First-principles data

| formula | symmetry | system | observed | method | V/N [Å3/atom] |
|---|---|---|---|---|---|
| Fe3PPd | Pm-3m | - | - | MS-PBEl | 14.6 |
| HfTiVN3 | P3m1 | -1.6% biaxial strain in the (0001) plane | - | r2SCAN+SOC | 9.8 |
| Bi2O6Sr | P-31m | +3% biaxial strain parallel to (10-10) | unstrained Bi2O6Sr (P-31m): volume = 15.77 Å³/atom (diffraction) | PET-MAD-S 1.6 (machine-learned potential) | 16.6 |
| CMoN2Nb2 | I4/mmm | - | - | DFT-r2SCAN | 10.7 |
| ordered Ga0.75Al0.25N | P-43m | -0.8% [001] uniaxial strain | - | DFT-r2SCAN | 11.1 |
| C2Hf | P6/mmm | - | - | PET-OMAD-S (machine-learned potential) | 9.1 |
| Sb2S2Se | R-3m | at 1.5 GPa | - | r2SCAN+D3(BJ) | 24.3 |
| ordered ZnS0.5Te0.5 | P-4m2 | -0.8% [001] uniaxial strain | - | DFT (LDA) | 22.6 |
| CsLiCuAgBr4 | C2 | - | - | PET-OMAD-S (machine-learned potential) | 30.9 |
| Cd2Si2Sr | I4/mmm | - | - | DFT-r2SCAN | 22.5 |
| AsBiGaIn | P3m1 | - | - | rMS-RPBEl | 30.8 |
| In2Al2P3As | P-4m2 | - | - | DFT-PBEsol | 23.4 |
| Al2As3In4Sb3 | P3m1 | - | - | DFT-PBEsol | 29.4 |
| ordered LaAl0.5Ga0.5 | Pm | - | - | HSE03 | 29.0 |
| P2TaV3 | I4mm | - | - | HSE12s | 13.1 |
| GaNa3O8P2 | C2/m | - | GaNa3O8P2 (P-1): volume = 12.20 Å³/atom (293 K, diffraction) | DFT-r2SCAN | 11.0 |